Calculated properties

DFT-PBE predicts that Zr6CoAlSb in P-62c, hexagonal has a density of states within about 0.4 eV of the Fermi level of 0.973 states/eV per atom.

DFT-PBE gives a freestanding sheet of Ge2PtS3Se3 (on the lattice of Sn2PtS3Se3) a mean distance to the nearest neighbour of 2.497 Å, a height between the outermost atoms of 2.972 Å and a mean distance from the Ge site to its 6 nearest neighbours of 2.575 Å.

LAK predicts that a freestanding sheet of MnBiSbTe4 has an electron affinity of 3.72 eV.

DFT-PBE predicts that Sc4InAl3N8 in C2/m, monoclinic (+1% uniaxial strain along [100]) has a longest distance from Al to its first shell of neighbours of 2.370 Å and a mean transverse strain of -0.237 %.

DFT-PBE gives Ta3SiC4 in P-43m (+0.75% shear strain between [001] and [110]) a density of states within about 0.2 eV of the Fermi level of 0.540 states/eV per atom, an energy relative to the unstrained cell of 0.206 meV/atom and a shear stress of 0.665 GPa.

DFT-r2SCAN gives Ge5Si11 in Pm, monoclinic (+1% biaxial strain in the (001) plane) a longest distance from Ge to its first shell of neighbours of 2.442 Å and a strain normal to the (001) plane of -0.370 %.

PET-MAD-S 1.6 (machine-learned potential) gives Zn2MgWO6 in I4/m, tetragonal a volume of 10.8 Å³ per atom.

DFT-PBEsol gives NaZnO4 in P2/m, monoclinic a volume of 10.7 Å³ per atom.

GFN1-xTB (tight binding) gives WMo2S6 in Cm, monoclinic (-1.5% biaxial strain in the (001) plane) a volume of 16.9 Å³ per atom.

PW91 gives Pb2SSe in R-3m, rhombohedral (+1.5% biaxial strain in the (0001) plane, other dimensions held) a calculated smallest direct gap of 0.524 eV. As measured, unstrained PbS0.5Se0.5 (alloy, Fm-3m) has a band gap of 0.33 eV (300 K).

MACE-MPA-0 (machine-learned potential) predicts that C40 chromium disilicide has a volume of 11.9 Å³ per atom. In the lab, it shows a volume of 12.02 Å³/atom (diffraction).

DFT-PBEsol predicts that a freestanding sheet of MoSeTe (+2.4% biaxial strain in its plane) has a lowest optical phonon at the zone centre (negative if imaginary) of 136.1 cm⁻¹.

DFT (LDA) predicts that HfZr3S8 in R-3m (remark: doubtful: it includes the strain energy of another functional's geometry) has an energy of formation of -1.55 eV per atom.

DFT-PBE predicts that wurtzite GaN in P63mc (+2.4% biaxial strain in the (11-20) plane) (remark: without LO-TO splitting) has a top optical phonon of 617 cm⁻¹. Experiment gives unstrained GaN (P63mc) a highest zone-centre phonon of 692 cm⁻¹ (300 K, inelastic x-ray scattering).

DFT-r2SCAN gives HfTi2NiSi4 in Pm, monoclinic (-0.75% biaxial strain in the (100) plane) a lattice constant a of 4.945 Å, a lattice constant b of 3.666 Å, a lattice constant c of 6.736 Å, a density of 6.141 g/cm³, a mean distance to the nearest neighbour of 2.408 Å and a shortest distance from Ti to its first shell of neighbours of 2.598 Å.

DFT-PBE gives In (indium) in Fm-3m, cubic an elastic constant C44 of 8.02 GPa and a Poisson's ratio (Hill average) of 0.458. In experiments on In (tetragonal), the Poisson's ratio is 0.45 (polycrystal, derived from measured elastic moduli).